Comparing methods with experiment: volume

Pb4O(PO4)2 (P21/c)
- calculated, r²SCAN: 16.05 Å³/atom
- measured: 15.75 Å³/atom (diffraction)

NiAs-type VP
- calculated, r2SCAN+rVV10: 13.84 Å³/atom
- calculated, PBE+D3(BJ)-ATM: 12.86 Å³/atom
- calculated, r²SCAN: 13.99 Å³/atom
- calculated, LDA: 12.66 Å³/atom
- calculated, CHGNet 0.3.0 (machine-learned potential): 13.26 Å³/atom
- calculated, PBEsol: 12.88 Å³/atom
- calculated, PBE: 13.36 Å³/atom
- calculated, optB88-vdW: 13.6 Å³/atom
- measured: 13.62 Å³/atom (diffraction)

Li2BeH4 (P21/c)
- calculated, r²SCAN: 8.39 Å³/atom
- measured: 8.76 Å³/atom (293 K, diffraction)

CsFeBP2O8(OH) (P21/c)
- calculated, r2SCAN+U: 13 Å³/atom
- measured: 12.82 Å³/atom (293 K, diffraction)

CsGaTe2 (C2/c)
- calculated, PBEsol: 38.51 Å³/atom
- calculated, PET-MAD-S 1.6 (machine-learned potential): 39.95 Å³/atom
- calculated, r2SCAN+rVV10: 38.91 Å³/atom
- calculated, r²SCAN: 40.21 Å³/atom
- calculated, vdW-DF-cx: 38.69 Å³/atom
- measured: 38.40 Å³/atom (diffraction)

K2Pd(NO3)4 (P21/c)
- calculated, r²SCAN: 15.48 Å³/atom
- measured: 15.27 Å³/atom (diffraction)

BaCdP4O12 (P21/c)
- calculated, r²SCAN: 13.97 Å³/atom
- measured: 13.77 Å³/atom (diffraction)

Ca5Si3 (I4/mcm)
- calculated, PBE: 26.98 Å³/atom
- calculated, LDA: 25.54 Å³/atom
- calculated, PBEsol: 26.02 Å³/atom
- calculated, r²SCAN: 26.95 Å³/atom
- calculated, MACE-MPA-0 (machine-learned potential): 26.94 Å³/atom
- calculated, PET-OMat-S (machine-learned potential): 27.01 Å³/atom
- measured: 27.13 Å³/atom (diffraction)

C16H16N4O6S2 (P-1)
- calculated, r2SCAN+rVV10: 9.55 Å³/atom
- measured: 10.17 Å³/atom (293 K, diffraction)

SiO2 (C2/m)
- calculated, SevenNet-0 (machine-learned potential): 19.29 Å³/atom
- calculated, HSE06: 18.88 Å³/atom
- calculated, r²SCAN: 18.87 Å³/atom
- calculated, r2SCAN+rVV10: 18.68 Å³/atom
- calculated, rigid-ion Morse (force field): 19.46 Å³/atom
- calculated, PBEsol: 19.05 Å³/atom
- measured: 18.37 Å³/atom (diffraction)
- measured: 20.74 Å³/atom (diffraction)

Ca3Ni7B2 (R-3m)
- calculated, PBE: 13.59 Å³/atom
- calculated, r²SCAN: 13.2 Å³/atom
- measured: 13.71 Å³/atom (diffraction)

Na3Ag3W2O6F6 (R-3)
- calculated, r²SCAN: 13.49 Å³/atom
- calculated, r2SCAN+rVV10: 13.18 Å³/atom
- measured: 13.63 Å³/atom (diffraction)